First-principles data

## tetradymite (Bi2STe2) in R-3m
HSE06 hybrid DFT results
theoretical band gap: 0.75 eV
expt.: band gap = 0.22 eV (polycrystal, from the Seebeck coefficient against temperature)

## AlTi4C2Te in P-6m2
OFR2 results
density of states within about 0.2 eV of the Fermi level: 0.311 states/eV per atom

## In2NSb in R3m
r2SCAN meta-GGA results
density of states within about 0.2 eV of the Fermi level: 0.277 states/eV per atom
mean Fermi velocity: 5.129 10⁵ m/s

## Pd2PSb2Cl in P21
r2SCAN meta-GGA results
energy of formation: -0.38 eV per atom

## intermetallic Ru3PtGa4 in R-3m
r2SCAN meta-GGA results
lattice constant a: 4.260 Å
lattice constant c: 20.95 Å
density: 11.76 g/cm³
mean distance to the nearest neighbour: 2.574 Å

## LaInO3 in Pnma, on the lattice of LaMnO3
HSE06 hybrid DFT results
theoretical band gap: 5.62 eV

## Ag2SiS2Se in Imm2
B1WC results
theoretical band gap: 1.33 eV

## SiSeS in Pccm
DFT-LDA results
remark: doubtful: it includes the strain energy of another functional's geometry
energy relative to the Pbcm order with 33% unlike pairs: 6.142 meV/atom